fcc Al
functional: DFT (PBE)
density of states within about 0.4 eV of the Fermi level: 0.412 states/eV per atom
shear modulus (Hill average): 26.67 GPa
Young's modulus (Hill average): 71.75 GPa
elastic constant C11: 105.6 GPa
elastic constant C12: 63.26 GPa
elastic constant C44: 31.11 GPa
observed: shear modulus = 26.2 GPa (high purity, annealed), Young's modulus = 71 GPa (350 K), C11 = 108.2 GPa (single crystal, 293 K, isothermal), C12 = 62 GPa (fcc), C44 = 28.3 GPa (at room temperature, on a single crystal)

GeBiSb3Te7 (P3m1), neutral Sb vacancy (site 3 of 3), 36-atom cell, from the pure elements
functional: vdW-DF-cx
remark: doubtful: it includes the strain energy of another functional's geometry
defect formation energy: 1.68 eV

Lu2O3 (Ia-3)
functional: PBE+D3(BJ)
computed widest gap near the Fermi level: 3.681 eV
computed gap between filled and empty levels: 3.681 eV
observed: band gap = 5.8 eV (cubic)

MoGaAs (Fmm2, #42), Mo$_{As}^{0}$, biaxial ε$_∥$ = +0.8% on (110), 27 atoms/cell
functional: DFT-LDA
density of states within about 0.4 eV of the Fermi level: 0.419 states/eV per atom

Co$_3$Pt$_2$Ni$_2$ (I4/mmm, #139)
functional: DFT-LDA
remark: doubtful: it includes the strain energy of another functional's geometry
energy of formation: 0.04 eV per atom

BiSbS$_3$ (Cm, #8), free-standing 2D crystal, 2 ML
functional: PBE+D3(BJ)
hole mass (harmonic mean over directions): 4.258 m_e

ZrSnS$_2$Se$_2$ (P2/m, #10), free-standing 2D crystal, 1L
functional: DFT-LDA
cleavage energy: 0.22 J/m²

4H-SnSe$_2$, free-standing 2D crystal, 1L
functional: HSE06 hybrid DFT
computed smallest direct gap: 1.795 eV
observed: SnSe2 (phase not stated): smallest direct gap = 1.97 eV (single crystal, 77 K, allowed direct transitions, n-type, optical absorption)

hcp Ru (P6$_3$/mmc, #194), (10$\bar{1}$0) slab, 11.8 Å thin film
functional: MACE-MPA-0 (machine-learned potential)
surface energy: 2.87 J/m²

Li2TaNbO6 (R-3)
functional: DFT (PBE)
hole mass (harmonic mean over directions): 1.832 m_e
shear modulus (Hill average): 98.51 GPa
Young's modulus (Hill average): 240.4 GPa
elastic constant C11: 264.5 GPa
elastic constant C12: 50.39 GPa

Ga$_2$NAs (P3m1, #156)
functional: PET-OMat-S (machine-learned potential)
volume: 17.3 Å³ per atom

MgSc$_3$In$_3$HfO$_{12}$ (C2, #5)
functional: DFT (PBE)
hole mass (harmonic mean over directions): 3.485 m_e
energy of mixing from MgSc6HfO12 and MgIn6HfO12 in the C2 structure: 4.650 meV/atom

CsBrF$_6$ (R$\bar{3}$, #148), (11$\bar{2}$0) slab, 8.0 Å thin film
functional: PBE+D3
electron affinity: 4.38 eV

In$_4$GaP$_2$As$_3$ (Cm, #8), V$_{As}^{0}$ (site 2 of 3), vs. pure elements, 30 atoms/cell
functional: PET-OMat-S+D3(BJ) (machine-learned potential)
defect formation energy: 2.68 eV

ZrNbC$_2$ (R$\bar{3}$m, #166), V$_{Zr}^{0}$, vs. pure elements, 28 atoms/cell
functional: PET-MAD-S 1.6 (machine-learned potential)
defect formation energy: 6.62 eV

Ti$_2$MnCo (Fm$\bar{3}$m, #225), Mn$_{Co}^{0}$, calculated in a cell of 32 atoms
functional: r²SCAN+rVV10
density of states within about 0.4 eV of the Fermi level: 0.396 states/eV per atom